Simulation summary

[r2SCAN] Ta2Nb6AsP7 (space group Pm), neutral Ta-on-Nb antisite (site 2 of 6), 32-atom cell, from the pure elements: defect formation enthalpy ΔHf = 0.2 eV
[PBEsol] chalcopyrite CuAlS2 (space group I-42d), Te substituting for S, 1 in 16: substitutional energy = 1.6 eV
[PBEsol] intermetallic MnGa4 (space group Im-3m), Ag_Ga defect, substituted fraction x = 1/32: density of states within about 0.4 eV of the Fermi energy = 0.357 states/eV per atom, total spin magnetic moment of the cell = 0.000 μ_B, largest on-site spin moment = 0.890 μ_B
[HSE06] gold aluminum sulfide (AuAlS2) (space group C2/c), (001)-oriented surface, 11.7 Å thick: E_vac − E_CBM = 3.7 eV
[WC] intermetallic Ag3In (space group C2/m), Pb_In defect, substituted fraction x = 1/8 (remark: doubtful: it includes the strain energy of another functional's geometry): substitutional energy = 0.7 eV
[PBEsol] intermetallic CoPt2Ni3 (space group Cm) (remark: without LO-TO splitting): ω_max(Γ) = 283 cm^-1
[r2SCAN] Cd6S5Se (space group Cm): directionally averaged hole effective mass (harmonic mean) = 0.403 m0
[B3PW91] wolframite-type TaGaO4 (space group P2/c): calculated max. energy gap near EF = 5.406 eV, calculated occupied-unoccupied gap = 5.406 eV [measured: band gap = 4.61 eV (powder, diffuse reflectance)]